Calculated properties

We ran PBE on a neutral S monovacancy in a sheet of WS2 (36-atom host supercell) and found that its calculated widest gap near the Fermi level is 1.387 eV and its calculated gap between filled and empty levels is 1.387 eV. We ran PBEsol0 on Ti substituting for Zr in Cs2ZrI6 [Fm-3m] (1 in 4) and found that its calculated widest gap near the Fermi level is 2.816 eV and its calculated gap between filled and empty levels is 2.816 eV. When a vanadium substitutional on Si (next to 3 N and 1 O) in monoclinic BaSi6N8O [Cm] (1 out of 12) is calculated with r2SCAN, the calculated widest gap near the Fermi level is 1.260 eV and the calculated gap between filled and empty levels is 1.001 eV. When a Sn substitutional on Sb in monoclinic Ir2SbAsS2 [P21] (1 out of 4) is calculated with mBJ, the calculated widest gap near the Fermi level is 1.400 eV and the calculated gap between filled and empty levels is 0.000 eV. We ran LDA on a neutral O monovacancy (site 5 of 5) in coesite (SiO2) (24-atom host supercell) and found that its calculated widest gap near the Fermi level is 5.423 eV and its calculated gap between filled and empty levels is 5.423 eV. Measurements on undoped SiO2 (phase not stated) find a band gap of 9.1 eV (298 K). We ran B3LYP on a Pb substitutional on In in tetragonal Ba3In2O5F2 [I4/mmm] (1 out of 4) and found that its calculated widest gap near the Fermi level is 0.458 eV and its calculated gap between filled and empty levels is 0.000 eV. We ran HSE06 on trigonal Mo2Se3Te [P3m1] and found that its calculated widest gap near the Fermi level is 1.034 eV and its calculated gap between filled and empty levels is 1.034 eV. In the lab, Mo2Se3Te (alloy, P63/mmc) shows an optical gap of 1.42 eV (1 layer, photoluminescence peak). We ran HSE06@PBE on a neutral As-on-Al antisite in AlAs [Imm2] (under -1.6% of biaxial strain in the (110) plane, 32-atom cell) and found that its calculated widest gap near the Fermi level is 0.622 eV and its calculated gap between filled and empty levels is 0.604 eV. As measured, undoped AlAs (cubic, F-43m) has a band gap of 2.16 eV (indirect). We ran PBEsol on Ti substituting for Ge in GeSiO4 [Cmmm] (1 in 4) and found that its calculated widest gap near the Fermi level is 1.917 eV and its calculated gap between filled and empty levels is 1.917 eV. When monoclinic SrTiO3 [Pm] is calculated with PBEsol+U, the calculated widest gap near the Fermi level is 2.392 eV and the calculated gap between filled and empty levels is 2.392 eV. As measured, SrTiO3 (perovskite, Pm-3m) has a band gap of 3.25 eV (indirect). We ran HSEsol on an In substitutional on Mn in hexagonal K6MnO4 [P63mc] (1 out of 4) (remark: doubtful: the moment doesn't fit the electron count, so bands are partly filled on this k-mesh) and found that its calculated widest gap near the Fermi level is 0.690 eV, its calculated gap between filled and empty levels is 0.000 eV, its net spin moment of the cell is 14.5 μB and its largest spin moment on one atom is 3.894 μB. We ran PBE on a neutral As monovacancy (site 3 of 3) in a sheet of Si2AsP (36-atom host supercell) (remark: doubtful) and found that its calculated widest gap near the Fermi level is 0.522 eV and its calculated gap between filled and empty levels is 0.000 eV. We ran r2SCAN+D3(BJ) on a Nb substitutional on Mo (next to 3 S and 3 Se) in trigonal Mo2SSe3 [P-3m1] (1 out of 12) and found that its calculated widest gap near the Fermi level is 0.267 eV and its calculated gap between filled and empty levels is 0.000 eV. When orthorhombic Mg7ZnO8 [Cmmm] is calculated with HSE03, the calculated widest gap near the Fermi level is 5.561 eV and the calculated gap between filled and empty levels is 5.561 eV. We ran PBEsol on a Se substitutional on I in rhombohedral CsICl2 [R-3m] (1 out of 8) and found that its calculated widest gap near the Fermi level is 1.510 eV and its calculated gap between filled and empty levels is 0.000 eV. When Cd2Zn3O5 [R3m] is calculated with PBE0, the calculated widest gap near the Fermi level is 1.892 eV and the calculated gap between filled and empty levels is 1.892 eV. Experiment gives Cd0.4Zn0.6O (alloy, wurtzite, P63mc) an optical gap of 2.95 eV (direct, electrodeposited polycrystalline film, optical transmission). We ran HSE06@PBE on a neutral Se-on-S antisite in HfSSe [P21/m] (24-atom cell) and found that its calculated widest gap near the Fermi level is 1.456 eV and its calculated gap between filled and empty levels is 1.456 eV. We ran LAK on a Pb substitutional on Ga (site 1 of 2) in defect chalcopyrite ZnGa2Te4 [I-4] (1 out of 10) and found that its calculated widest gap near the Fermi level is 1.056 eV and its calculated gap between filled and empty levels is 0.000 eV. In the lab, undoped ZnGa2Te4 (defect chalcopyrite, I-4) shows a band gap of 1.35 eV (298 K, structure uncertain). We ran PBEsol on ilmenite-type LiAsO3 [R-3] and found that its calculated widest gap near the Fermi level is 3.652 eV and its calculated gap between filled and empty levels is 3.652 eV. When monoclinic PdAs2 [C2/c] is calculated with HSE06, the calculated widest gap near the Fermi level is 1.008 eV and the calculated gap between filled and empty levels is 1.008 eV. When As substituting for P in HfPN3 [Amm2] (1 in 6) is calculated with HSE06, the calculated widest gap near the Fermi level is 1.923 eV and the calculated gap between filled and empty levels is 1.923 eV. When neutral antisite Bi on the Sb sublattice (site 2 of 3) in monoclinic BiSb3Se2Te4 [Cm] (30-atom host supercell) is calculated with PBE0@PBE, the calculated widest gap near the Fermi level is 0.461 eV and the calculated gap between filled and empty levels is 0.461 eV. When rhombohedral RbKBrI [R3m] is calculated with HSE06, the calculated widest gap near the Fermi level is 5.115 eV and the calculated gap between filled and empty levels is 5.115 eV. We ran HSE06 on a Zn substitutional on In in a sheet of InGaSe2 (1 out of 9) and found that its calculated widest gap near the Fermi level is 1.281 eV, its calculated gap between filled and empty levels is 0.466 eV and its largest spin moment on one atom is 0.145 μB.